Simulation summary

GFN1-xTB (tight binding) run on Mo3 Nb1 Se8 (Pmm2, no. 25) (remark: doubtful: it relaxed to a cell whose proportions differ from the given one's by over 8%) finished: cell volume per atom = 19.2 Å³ per atom
PET-OMat-S (machine-learned potential) run on ordered Al₀.₇₅In₀.₂₅ (I4/mmm, no. 139) finished: cell volume per atom = 19.3 Å³ per atom
non-SCC DFTB (tight binding) run on α-quartz silica finished: cell volume per atom = 12.3 Å³ per atom [observed: volume 12.58 Å³/atom (298 K, diffraction)]
PET-OMAD-S (machine-learned potential) run on Na₂CrO₄ (sodium chromate) (Cmcm, no. 63) finished: cell volume per atom = 13.8 Å³ per atom [observed: volume 13.84 Å³/atom (diffraction)]
MACE-MPA-0+D3(BJ) (machine-learned potential) run on ordered Na₀.₅Li₀.₅NbBr₆ (Pc, no. 7) finished: cell volume per atom = 29.2 Å³ per atom
DFT-PBE run on Ni2GeSi (Pmc21) finished: cell volume per atom = 13.0 Å³ per atom
SevenNet-0 (machine-learned potential) run on HfOS (hafnium oxysulfide) (P2₁3, no. 198) finished: cell volume per atom = 15.4 Å³ per atom
DFT-PBE run on Co1 Fe5 Pd3 Rh1 (P4mm, no. 99) finished: cell volume per atom = 13.3 Å³ per atom